Calculated properties

zinc-blende gallium nitride (F-43m, no. 216)
functional: DFT-HSE06
calculated energy band gap: 3.06 eV
experiment: band gap = 3.23 eV (zincblende, direct, modulated photoreflectance)

tetragonal Na2TlPSe4 (I-42m, no. 121), constrained to the Na2TlPS4 lattice
functional: DFT-HSE06
calculated energy band gap: 2.61 eV

rhombohedral CdIn2SiO6 (R3, no. 146), under uniaxial strain of +3% in the [0001] direction
functional: r2SCAN+D3(BJ)
calculated energy band gap: 1.84 eV

tetragonal RhPt2Cu4Ni (I4/mmm, no. 139)
functional: r2SCAN+SOC
calculated energy band gap: 0.00 eV

MgSc4Co5 (P4/mmm)
functional: MS0
calculated energy band gap: 0.00 eV

Sn5SSe9 (P3m1)
functional: HISS+SOC
calculated energy band gap: 1.41 eV

cubic KNbN2 (Fd-3m, no. 227)
functional: TPSS
calculated energy band gap: 1.74 eV

HfZrMoTiO8 (P222), +1.6% uniaxial strain along [010], other dimensions held
functional: DFT-PBEsol
remark: doubtful: the gap is so narrow that the bands may be crossed or inverted
calculated energy band gap: 0.03 eV

tetragonal ScPdSb2 (P4/nmm, no. 129)
functional: HSE12
calculated energy band gap: 0.00 eV

tetragonal Ca5Bi2O2 (P4/mmm, no. 123)
functional: DFT-HSE06
calculated energy band gap: 1.36 eV

monoclinic Ag2ZnSiSSe3 (Cm, no. 8)
functional: DFT-HSE06
calculated energy band gap: 1.93 eV

monoclinic LaPd4Al3 (C2/m, no. 12), biaxially strained by +1% in the (0001) plane
functional: DFT-HSE06
calculated energy band gap: 0.00 eV

Ta3C2 (Cmcm)
functional: DFT-HSE06
calculated energy band gap: 0.00 eV

monoclinic NbSn2S6 (C2/m, no. 12), under uniaxial strain of +1.5% in the [001] direction
functional: HSE06+D3(BJ)
calculated energy band gap: 0.00 eV

Ti2MoRh (P4/mmm), P4/mmm order with 33% unlike pairs
functional: DFT-r2SCAN
calculated energy band gap: 0.00 eV

layered perovskite Sr2MoO4, under uniaxial strain of -1% in the [001] direction
functional: DFT-PBEsol
calculated energy band gap: 0.00 eV
experiment: unstrained Sr2MoO4 (I4/mmm): band gap = 0 eV (a metal, no gap)

monoclinic HgTl2PbBr4 (C2/m, no. 12), biaxially strained by -1% in the (100) plane
functional: DD-PBE0
calculated energy band gap: 2.63 eV

HfSn2PtS8 (P3m1)
functional: evGW0@PBEsol
calculated energy band gap: 1.47 eV

trigonal Pb3SSe2 (P-3m1, no. 164)
functional: PBEsol0
calculated energy band gap: 1.19 eV

trigonal Rb2Sn2AsBi (P3m1, no. 156)
functional: TASK
calculated energy band gap: 0.46 eV

orthorhombic Gd2Ni8SiGe (Immm, no. 71)
functional: DFT-HSE06
calculated energy band gap: 0.00 eV

tetragonal Sc2O (I41/amd, no. 141)
functional: r2SCAN+rVV10
calculated energy band gap: 0.00 eV

V2Ti2S5Se3 (Pm), on the lattice of V2Sn2S5Se3
functional: r2SCAN+D3(BJ)
calculated energy band gap: 0.00 eV

orthorhombic Ba5SrTi4O14 (Amm2, no. 38), under uniaxial strain of -0.5% in the [001] direction
functional: DFT-HSE06
calculated energy band gap: 3.37 eV